Simulation summary

HISS run on trigonal Fe₂Co₃Pd₃(112̄0) slab [P3m1, no. 156], 6.6 Å thick film (remark: doubtful: it includes the strain energy of another functional's geometry) finished: surface energy σ = 1.7 J/m^2
PBEsol run on tetragonal CsK₂AsO₄(100) slab [I4̄2m, no. 121], 9.6 Å thick film finished: electron affinity (EA) = 2.3 eV
PBEsol+DMFT run on monoclinic VMoSn₃Te₁₀ [Cm, no. 8] finished: maximum PM-phase persistent d-shell moment = 1.185 μB, maximum short-time (τ = 0) d-shell moment = 2.198 μB, effective mass enhancement = 1.488
AM05 run on triclinic Ag₃AuC₄N₄S₄ [P1, no. 1] (remark: doubtful: it includes the strain energy of another functional's geometry) finished: formation energy = 0.3 eV per atom
MGGAC run on Ba2LaTaO6 [R-3], Lu substituting for Ta, 1 in 4 (remark: doubtful: the moment doesn't fit the electron count, so bands are partly filled on this k-mesh) finished: calculated widest band gap in the vicinity of the Fermi level = 3.751 eV, calculated energy separation between the highest filled and lowest empty states = 0.000 eV
HSE06 run on trigonal Nb₄V₂C₃(101̄0) slab [P31m, no. 157], 4.6 Å thick film finished: calculated band gap = 0.0 eV
r2SCAN run on Hf2Ni2AlSb [I-42d], (010) surface, 10.5 Å film finished: surface energy σ = 2.1 J/m^2
WC run on orthorhombic ordered PbS₀.₇₅Se₀.₂₅(100) slab [Pmmn, no. 59], 4.2 Å thick film finished: electron affinity (EA) = 2.9 eV
PBEsol run on Ca4N2ClI [R-3m], (11-20) surface, 7.4 Å film finished: electron affinity (EA) = 1.9 eV
LDA run on trigonal YHBrI [P3̄m1, no. 164], 2D sheet, thickness of 3 layers (remark: doubtful) finished: ionization energy = 6.1 eV
LDA run on monoclinic Ni₂CuAl₄ [C2/m, no. 12], Fe(Ni) defect (site 2 of 2), with 25% iron (remark: doubtful) finished: density of states within about 0.4 eV of the Fermi energy = 0.345 states/eV per atom
r2SCAN run on rhombohedral ZnHfO₃ [R3̄, no. 148] finished: calculated band gap = 4.6 eV
GAM run on CsCrI3 [Pbcn], Te substituting for I (site 1 of 2), 1 in 24 finished: calculated widest band gap in the vicinity of the Fermi level = 0.286 eV, calculated energy separation between the highest filled and lowest empty states = 0.000 eV
PET-MAD-S 1.6 (machine-learned potential) run on monoclinic Pb₅Sn₂Se₇ [C2/m, no. 12], P(Se) defect (site 4 of 4), 1 out of 14 finished: substitution energy E_sub = 1.3 eV
r2SCAN run on orthorhombic IrB₂ [Pmmn, no. 59] finished: formation energy = -0.1 eV per atom
r²SCAN+rVV10 run on Mg2La3In [P4/mmm] finished: formation energy = -0.3 eV per atom
PBEsol run on tetragonal Nb₅Te₄ [I4/m, no. 87], Mo(Nb) defect (12-fold site), 1 out of 15 (remark: doubtful: it relaxed to a cell whose proportions differ from the given one's by over 8%) finished: substitution energy E_sub = 0.9 eV
SevenNet-l3i5 (machine-learned potential) run on GaO [Immm], (010) surface, 9.9 Å film finished: surface energy σ = 0.3 J/m^2
PBEsol run on monoclinic Ca₂Rh₂Sb(100) slab [C2/c, no. 15], 4.8 Å thick film finished: average nearest-neighbor distance ⟨d_NN⟩ = 2.647 Å, extent of the slab's atomic coordinates along the surface normal = 2.843 Å, shortest interatomic distance = 2.550 Å
HSE06 run on orthorhombic AgGaO₂ [Pna2₁, no. 33], Ge(Ga) defect, 1 out of 8 (remark: doubtful: it includes the strain energy of another functional's geometry) finished: substitution energy E_sub = 0.9 eV
HSE06 run on cubic NpO₂(110) slab [Fm3̄m, no. 225], 7.5 Å thick film finished: calculated band gap = 2.3 eV [expt.: NpO2 (Fm-3m): optical gap = 2.85 eV (give or take 0.1, at room temperature, by optical absorption, on an epitaxial film)]
HSE06 run on monoclinic ordered MgS₀.₂Te₀.₂Se₀.₆ [Cm, no. 8] finished: atomic volume = 27 Å³ per atom
rVV10 run on rhombohedral ZnTe [R3̄m, no. 166], 2D sheet, thickness of 3 layers finished: reciprocal of the direction-averaged inverse hole effective mass = 0.200 mₑ
PBEsol run on ScSe [P-6m2], I substituting for Se, 1 in 18 finished: substitution energy E_sub = 1.5 eV